PBEsol predicts that Ba3WO6 (R-3) (+0.8% biaxial strain in the (0001) plane) has a V/N of 18 A^3/atom.

rev-vdW-DF2 predicts that O12 S3 Sn2 (R-3) ((0001) biaxial strain, ε = -1%) has a strain energy of 0.193 meV per atom and a mean in-plane stress σ∥ (positive = tensile) of -0.415 GPa.

PBE gives anatase titania (I41/amd) (-2.25% [001] uniaxial strain) an average strain perpendicular to the loading direction of 0.662 %.

SCAN gives Hf1 N2 W1 (P-6m2) a theoretical band gap of 0.0 eV.

CHGNet 0.3.0 (machine-learned potential) gives AuAg (Pm) (+0.75% shear strain between [010] and [001]) a strain energy of 0.050 meV per atom and a σ_shear of 0.112 GPa.

r2SCAN+D3(BJ) gives Al2NP (P3m1) a formation enthalpy of -0.6 eV/atom.

PBE predicts that Co2 Fe5 Ni3 (P2/m) has a N(E) within ~0.2 eV of EF of 0.950 states/eV per atom, a spin polarization P close to the Fermi level of -39.90 % and a largest single-site spin moment (m_max) of 2.550 μ_B.

MACE-MPA-0 (machine-learned potential) predicts that NiHgF3 (Pm-3m) has a bulk elastic modulus of 106 GPa.

r2SCAN+D3(BJ) gives ordered W0.5Mo0.5S1.75Se0.25 (Pm) ((001) biaxial strain, ε = -0.8%) a V/N of 18 A^3/atom.

LDA gives Ta2MoHg (Fm-3m) (remark: without LO-TO splitting) a highest phonon wavenumber at q = 0 (without LO–TO splitting) of 189 cm^-1.

PBE predicts that C1 Mo1 N1 Ru1 (P-6m2) (at 2 GPa) has a N(E) within ~0.2 eV of EF of 0.684 states/eV per atom.

LDA predicts that Au3Cu3Sn5Sb (P3m1) has a N(E) within ~0.4 eV of EF of 0.367 states/eV per atom.

vdW-DF2 gives Al2 N6 Sc3 Y1 (Pmm2) a hole eff. mass (directional harmonic avg.) of 0.404 m_e.

PBEsol gives ordered GeS0.5Se0.5 (R-3m) (at 2 GPa) a V/N of 20 A^3/atom.

PBE+D3(BJ) predicts that zinc germanium dinitride (P-6m2) (at 12 GPa) has a lattice constant a of 3.191 Å, a c-axis length of 5.193 Å, a crystallographic density Dx of 6.020 g cm⁻³, an average nearest-neighbor distance of 1.842 Å, a min. Zn–1NN distance of 1.842 Å and a maximum distance from Zn to its first-shell neighbors of 1.842 Å.

Experimentally, PbTe (phase not stated) has a band gap of 0.31 eV (300 K, at L point). HSE06@PBE predicts that lead(II) telluride (P63/mmc) has a theoretical band gap of 1.5 eV.

HSE06@PBE predicts that AlTaO4 (P2/c) has a theoretical band gap of 5.5 eV.

r2SCAN predicts that Ga2 I1 Sb1 (P-6m2) (remark: doubtful: it includes the strain energy of another functional's geometry) has a formation enthalpy of -0.1 eV/atom.

PBE predicts that ordered CoGe0.5Si0.5 (P21) (-1% [010] uniaxial strain) has a maximum distance from Si to its first-shell neighbors of 2.850 Å and an average strain perpendicular to the loading direction of 0.312 %.

MACE-MPA-0+D3(BJ) (machine-learned potential) predicts that Hf1 O6 Sc2 Sr1 (Imm2) ((001) biaxial strain, ε = +1.5%) has a V/N of 13 A^3/atom.

PBE gives F6 W1 Zn1 (R-3) a crystallographic density Dx of 5.273 g cm⁻³, an average nearest-neighbor distance of 1.995 Å, a lattice constant a of 5.280 Å, a c-axis length of 14.21 Å and a mean Zn-site bond distance (CN = 6) of 2.068 Å.

Measurements on AlP (F-43m) at ambient pressure find a smallest direct gap of 3.62 eV. PBEsol+D3(BJ) gives 2H-aluminium phosphide (at 1 GPa) a theoretical direct band gap of 2.367 eV.

PBE gives LaNi4Cu (P-6m2) (+1% uniaxial strain along [0001]) (remark: doubtful) a magnetic moment of 0.1 Bohr magnetons per atom.

PET-OMat-S (machine-learned potential) predicts that ordered Hf0.5Ti0.5O2 (P21212) ((001) biaxial strain, ε = -3%) has a V/N of 11 A^3/atom.

PBE gives ordered AlAs0.5Sb0.5 (P-4m2) an isotropic aggregate VS of 2.921 km s⁻¹ and a ΘD (elastic) of 323.0 K.

EAM (force field) gives Al7 Cu1 (C2/m) (biaxially strained by -3.6% in the (001) plane, cell otherwise fixed) a strain energy of 43.66 meV per atom and a mean in-plane stress σ∥ (positive = tensile) of -14.55 GPa.

PBEsol predicts that ordered Sc0.4In0.2Al0.4N (I4/mmm) (-2% [001] uniaxial strain) has an average strain perpendicular to the loading direction of 0.561 %.

PET-MAD-S 1.6 (machine-learned potential) gives HgZnSe2 (P3m1) (+1% biaxial strain in the (0001) plane) a strain energy of 1.465 meV per atom and a mean in-plane stress σ∥ (positive = tensile) of 0.891 GPa.

As measured, Cd2As2O7 (C2/m) has a volume of 13.55 Å³/atom (293 K, diffraction). revPBE+D3(BJ) predicts that thortveitite-type cadmium diarsenate has a V/N of 14 A^3/atom.

PBE+U gives Mn1 O6 Rb1 Se2 (P63mc) a lattice constant a of 5.616 Å and a c-axis length of 12.71 Å.

MACE-MPA-0 (machine-learned potential) predicts that ordered InGa0.5Al0.5O3 (R3) has a formation enthalpy of -2.1 eV/atom.

r2SCAN+rVV10 gives ordered Ge0.25Si0.75 (R3m) ((0001) biaxial strain, ε = -1.5%) a strain energy of 6.745 meV per atom and a mean in-plane stress σ∥ (positive = tensile) of -3.546 GPa.